YMnIn in P3m1 by DFT-r2SCAN → largest atom-resolved magnetic moment 4.01 μB, magnetization 0.00 T, absolute value of the spin polarization at EF 5 %, energy change from FM to the most stable non-FM ordering -115 meV per magnetic atom
KTl₂CrF₆ in Fm3̄m by DFT-r2SCAN → largest atom-resolved magnetic moment 2.39 μB, magnetization 0.21 T, energy change from FM to the most stable non-FM ordering 0.0 meV per magnetic atom
BeMnAl₂O₆ in P1̄ by r2SCAN+U → ρ 4.17 g/cm^3, decomposition energy (negative if stable) 39 meV atom⁻¹
Ni₃CoO₄ in Pm3̄m by DFT-r2SCAN → largest atom-resolved magnetic moment 2.50 μB, magnetization 0.00 T
α-MoCl₃ by r2SCAN+rVV10 → volume 22.7 Å³ per atom [experiment: volume 22.22 Å³/atom (diffraction)]
BaCu₂ThSe₄ in P3̄m1 by r2SCAN+rVV10 → net magnetization 0.00 Bohr magnetons per atom
LiAc₂Si₂O₇ in P4̄2₁m by DFT-r2SCAN → heat of formation -3.12 eV per atom
NbFeSb in F4̄3m by DFT-r2SCAN → electronic part of the relative permittivity at the r²SCAN level 22.04
BiZnO₂Cl in P2₁/m by HSE06+D3 → volume 17.4 Å³ per atom
H₂As₄O₂S₃ in P1 by r2SCAN+D4 → heat of formation -0.49 eV per atom
WMoF₆ in P4/mmm, element: W by r2SCAN+U+V → average U value from linear response theory with r²SCAN 3.65 eV, mean extended Hubbard parameter V for metal–ligand pairs (r2SCAN, linear response) 1.37 eV
AsI₃ in P1̄ by r2SCAN+D4 → heat of formation -0.20 eV per atom [experiment: AsI3 (D0_5, trigonal, R-3): formation enthalpy -58.2 kJ/mol (298 K)]
PaUTe₈ in P4/mcc by DFT-r2SCAN (remark: the magnetic order is undecided) → largest atom-resolved magnetic moment 2.30 μB, magnetization 0.00 T, absolute value of the spin polarization at EF 0.0 %, energy change from FM to the most stable non-FM ordering -2 meV per magnetic atom
NaSbO2 in Pca21 by DFT-PBE → net magnetization 0.00 Bohr magnetons per atom
Tl₂PbSb₂O₅ in Imm2 by vdW-DF-cx → ρ 7.98 g/cm^3, decomposition energy (negative if stable) 81 meV atom⁻¹
L12 Fe3Pt in Pm-3m by DFT-r2SCAN → net magnetization 2.34 Bohr magnetons per atom [experiment: saturation moment per atom 2.2 μB (Cu3Au (L1_2) type, ordered, extrapolated to 0 K, magnetization)]